Calculated properties

Calculations on rutile-type ruthenium(IV) oxide with r²SCAN yield a formation energy of -1.2 eV per atom. As measured, RuO2 (P42/mnm) has a formation enthalpy of -305.1 kJ/mol (298 K, Kubaschewski thermochemical tables).
Calculations on TiW4 (No. 166) with r²SCAN yield a formation energy of -0.1 eV per atom.
Calculations on ScGaO3 (C2/m) with r²SCAN yield a formation energy of -3.0 eV per atom.
Calculations on half-Heusler BiLaPd with r²SCAN yield a formation energy of -1.1 eV per atom.
Calculations on K3Ag2 (C2/c) with revTPSS yield a formation energy of 0.2 eV per atom.
With r2SCANh, we obtain for Ag2GeHgSe4 (No. 82) a formation energy of -0.3 eV per atom.
With r²SCAN, we obtain for O7Sb3Sr (No. 62) a formation energy of -1.7 eV per atom.
Calculations on In5Se8Tl3 (No. 89) with r2SCAN+rVV10 yield a formation energy of -0.6 eV per atom.
Calculations on As4BeSi2Zn (No. 82) with r²SCAN yield a formation energy of -0.3 eV per atom.
With r²SCAN, we obtain for C3ScTa2 (No. 71) a formation energy of -0.8 eV per atom.
With HSE06+D3, we obtain for I3La4Pt2 (No. 164) a formation energy of -1.4 eV per atom.
Calculations on CdCu2S4Si (No. 31) with HSE06 yield a formation energy of -0.7 eV per atom.
Calculations on Ca2In2S5 (No. 62) with r²SCAN yield a formation energy of -1.5 eV per atom.
Calculations on CuHg2AlSe4 (I-4) with r2SCAN+rVV10 yield a formation energy of -0.5 eV per atom.
Calculations on Mn3Se2S4 (Pbca) with r²SCAN yield a formation energy of -0.7 eV per atom.
With r²SCAN, we obtain for Th5Ge4S (I4/m) a formation energy of -1.2 eV per atom.
Calculations on SrLa2Mg3Sb2O12 (P1) with r2SCANh yield a formation energy of -2.8 eV per atom.
With r²SCAN, we obtain for polar orthorhombic hafnia (No. 29) a formation energy of -3.8 eV per atom. Experimentally, HfO2 (phase not stated) has a formation enthalpy of -271 kcal/mol (298 K).
Calculations on BaFSbZn (No. 129) with r²SCAN yield a formation energy of -2.0 eV per atom.
With r²SCAN, we obtain for Ti4Ni3Ga (R-3m) a formation energy of -0.4 eV per atom.
With r²SCAN, we obtain for Ca4GeN4 (No. 14) a formation energy of -1.0 eV per atom.
Calculations on C4Nb4Ti (No. 87) with r²SCAN yield a formation energy of -0.7 eV per atom.
Calculations on AsCd2ISb2 (No. 15) with r2SCAN+rVV10 yield a formation energy of -0.2 eV per atom.
With r2SCAN+rVV10, we obtain for N3NaSi2 (No. 36) a formation energy of -1.3 eV per atom.
With r²SCAN, we obtain for Ni2Re (No. 71) a formation energy of 0.0 eV per atom.
With r²SCAN, we obtain for germania (No. 43) a formation energy of -1.7 eV per atom. In experiments on GeO2 (phase not stated), the formation enthalpy is -551 kJ/mol, or -1.9 eV/atom (298 K).
With r²SCAN, we obtain for GdSbTe3 (No. 160) a formation energy of -0.9 eV per atom.
With r2SCAN0, we obtain for Ba2Ge3O8 (No. 14) a formation energy of -2.4 eV per atom.
Calculations on CoIn (No. 191) with PBEsol yield a formation energy of 0.0 eV per atom.
With r2SCAN+rVV10, we obtain for Ce2ZrO6 (P-3m1) a formation energy of -3.7 eV per atom.
With r2SCAN+rVV10, we obtain for Bi4La2O9 (No. 5) a formation energy of -2.1 eV per atom.
Calculations on In2O7V2 (No. 12) with r2SCANh yield a formation energy of -2.3 eV per atom.